Calculated properties

Compound & Symmetry & Theory & Computed band-gap energy [eV] & measured \\
\hline
Cl1 Ne1 O4 Rb1 & No. 63 & HSE06 & 7.54 & - \\
Na2FeScO4 & P2/m & HSE06 & 3.74 & - \\
ZrI3 (zirconium triiodide) & No. 59 & HSE06 & 0.79 & - \\
K6 Sb1 Te3 V1 & No. 186 & r2SCAN & 0.81 & - \\
Al1 Li1 S4 Si1 & No. 82 & r2SCAN+rVV10 & 3.77 & - \\
Cs1 F6 K1 Pb2 & No. 225 & PBE & 3.04 & - \\
Na3LiBi2 & P321 & r2SCAN & 0.00 & - \\
MnPS3 (manganese phosphorus trisulfide) & No. 12 & r2SCAN+rVV10 & 1.88 & band gap = 3.0 eV \\
Ag1 Cs1 S1 & No. 63 & PBE & 1.92 & - \\
Cs1 Se6 Sn2 Tl1 & No. 1 & r2SCAN+rVV10 & 1.42 & - \\
Cr3 F5 N1 & No. 1 & r2SCAN+U & 1.07 & - \\
B3 La4 Li1 N6 & No. 229 & PBE & 0.00 & - \\
F6 Pb1 Pd1 & No. 166 & HSE06 & 3.54 & - \\
Br1 Ir1 S1 & No. 148 & HSE06 & 2.18 & - \\
HfMo2 & P63/mmc & r2SCAN & 0.00 & HfMo2 (hP24 (Ni2Mn type), P63/mmc): band gap = 0 eV (a metal, no gap) \\
C2 Fe1 N2 Sr2 & No. 38 & r2SCAN & 0.00 & - \\